{"formula": "Ba2Cd2As2O", "sg": "I4/mmm, tetragonal", "case": "fixed Ba2Mg2As2O cell", "xc": "PBEsol", "minimum optical phonon frequency ω_min at the Γ point (imaginary modes negative) [1/cm]": 52.10}
{"formula": "ScZr4TaSi4", "sg": "P4/m", "xc": "MS1", "volume per atom [Å^3/atom]": 18.2}
{"formula": "cubic cadmium selenide", "sg": "F-43m, cubic", "case": "+2% (110) biaxial strain", "xc": "bond-order (force field)", "volume per atom [Å^3/atom]": 28.2, "expt.": "unstrained CdSe (P63mc): volume 28.05 Å³/atom (diffraction)"}
{"formula": "Ta2MoPd", "sg": "P4/mmm, tetragonal", "xc": "EAM (force field)", "minimum optical phonon frequency ω_min at the Γ point (imaginary modes negative) [1/cm]": 102.0}
{"formula": "chalcopyrite CuGaSe2", "sg": "I-42d", "case": "+1% biaxial strain in the (100) plane", "xc": "WC", "computed band gap [eV]": 0.00, "expt.": "unstrained CuGaSe2 (chalcopyrite, I-42d): band gap 1.68 eV (300 K)"}
{"formula": "SnPtS4", "sg": "Imma", "xc": "HSE06", "computed band gap [eV]": 1.63}
{"formula": "BeO2", "sg": "Pa-3", "xc": "PBEsol", "bulk modulus K [GPa]": 214}
{"formula": "YSc2InN4", "sg": "P4/mmm, tetragonal", "case": "+1% (001) biaxial strain", "xc": "PBEsol", "computed lowest direct bandgap [eV]": 0.266}